crystal & space group & system & theory & result & observed \\
\hline
Be2 Te3 Zn1(110) surface & Cmc21, no. 36 & - & r2SCAN meta-GGA & surface energy 0.34 J/m² & - \\
Pd1 Rb4 & P-3m1, no. 164 & - & r2SCAN meta-GGA & density 2.19 g/cm³; energy above competing phases 72 meV/atom; cohesive energy 1.35 eV/atom; states at Fermi level 0.68 per eV per atom & - \\
rhombohedral As2Te3 & - & - & HSE06+D3 & calculated least direct gap 0.77 eV; calculated band gap with spin-orbit coupling 0.37 eV; density 6.22 g/cm³; energy above competing phases 59 meV/atom & As2Te3 (C2/m): band gap = 1.0 eV (298 K); As2Te3 (amorphous): optical gap = 0.83 eV (300 K, liquid quenched); As2Te3 (monoclinic, C2/m): density = 6.25 g/cm³ \\
As4 Ga2 Sn1 Zn1(001) surface & I-4, no. 82 & - & r2SCAN meta-GGA & surface energy 0.85 J/m² & - \\
Ge3 Se2 & P-3m1, no. 164 & - & r2SCAN+rVV10 & formation energy -0.08 eV per atom & - \\
TlSn2SbTe2 & P-3m1 & - & r2SCAN meta-GGA & net magnetic moment 0.00 μB per atom & - \\
Al3 Cd1 Cu1 Sb2 Te3 & P1, no. 1 & temperature: 300 & Boltzmann equation in PET-MAD, on a structure that the potential relaxed and DFT didn't & share of the lattice thermal conductivity that is tunnelling between modes at 300 K by the Boltzmann equation in a learned potential 0.91 %; share of the heat-carrying phonons' scattering that is by four-phonon collisions at 300 K by the Boltzmann equation in a learned potential 11.2 %; free path beyond which half of the heat is carried at 300 K by the Boltzmann equation in a learned potential 203.5 nm; lattice thermal conductivity along a at 300 K by the Boltzmann equation in a learned potential 6.51 W/(m K); lattice thermal conductivity along b at 300 K by the Boltzmann equation in a learned potential 6.98 W/(m K); lattice thermal conductivity along c at 300 K by the Boltzmann equation in a learned potential 6.69 W/(m K) & - \\
Be6 O8 Si1 & I-42m, no. 121 & - & r2SCAN meta-GGA & volume 7.5 Å³ per atom & - \\
Na1 O8 Sb1 W2 & P1, no. 1 & - & r2SCAN+rVV10 & net magnetic moment 0.00 μB per atom & - \\
Ti3N & R-3c & - & r2SCAN meta-GGA & root-mean-square Fermi velocity 2.30 10⁵ m/s; plasma frequency along a 2.40 eV; plasma frequency along b 2.40 eV; plasma frequency along c 3.35 eV & - \\
Ge1 Se2 & I41/a, no. 88 & - & HSE06+D3 & formation energy -0.27 eV per atom & Ge1 Se2 (P21/c): formation enthalpy = -102 kJ/mol, or -0.353 eV per atom (by combustion calorimetry in fluorine) \\
B3 Bi1 N3 Sb1 & P3, no. 143 & - & HSE06 hybrid DFT & calculated band gap 1.26 eV & - \\